Th₂Co₁₇ (space group #166) / CHGNet 0.3.0 (machine-learned potential) / cell volume per atom 13 Å^3/atom
Mg₂SSe (space group #115), +1.6% uniaxial strain along [001], other dimensions held / PBEsol / energy relative to the unstrained structure 1.193 meV atom⁻¹ / σ_uniaxial (tensile > 0) 1.015 GPa
SnPbSSe, isolated sheet, +0.75% biaxial strain in its plane / revPBE / direction-averaged hole mass mh (harmonic mean) 0.209 mₑ
LiPbAs (space group P42/mmc) / optB88-vdW / cell volume per atom 30 Å^3/atom
HfZr2O6 (space group C2), -2.4% uniaxial strain along [100] / PBE0@PBE / calculated energy gap 6.9 eV
rutile-type silica / MACE-MPA-0 (machine-learned potential) / energy difference ΔE with respect to the C2 phase 166.5 meV atom⁻¹
Ag₅CuSn₂ (space group #6) / r2SCAN (remark: doubtful: it includes the strain energy of another functional's geometry) / ΔHf 0.1 eV/atom
Nb4VC5 (space group R-3m), at 6 GPa / PET-MAD-S 1.6 (machine-learned potential) / cell volume per atom 11 Å^3/atom
Mo₂S₃Se (space group #156), -3% uniaxial strain along [0001], other dimensions held / GW (G0W0 from PBE) (remark: doubtful) / calculated energy gap 0.9 eV; vs expt.: Mo2S3Se (alloy, P63/mmc): optical gap = 1.79 eV (1 layer, photoluminescence)
Zn₅S₃Se₂ (space group #8), +1% uniaxial strain along [001] / PBE / cell volume per atom 22 Å^3/atom
CrSBr, sheet, +2.4% uniaxial strain in its plane, at right angles to a shortest lattice vector / MS2 / IP 6.6 eV
CdSn5O6 (space group P4mm) / PBE+D3(BJ) / ρ 6.300 g/cc / ⟨dNN⟩ 2.232 Å / a-axis length 3.889 Å / c 13.98 Å / mean bond length between the Cd site and its 4 nearest neighbours 2.203 Å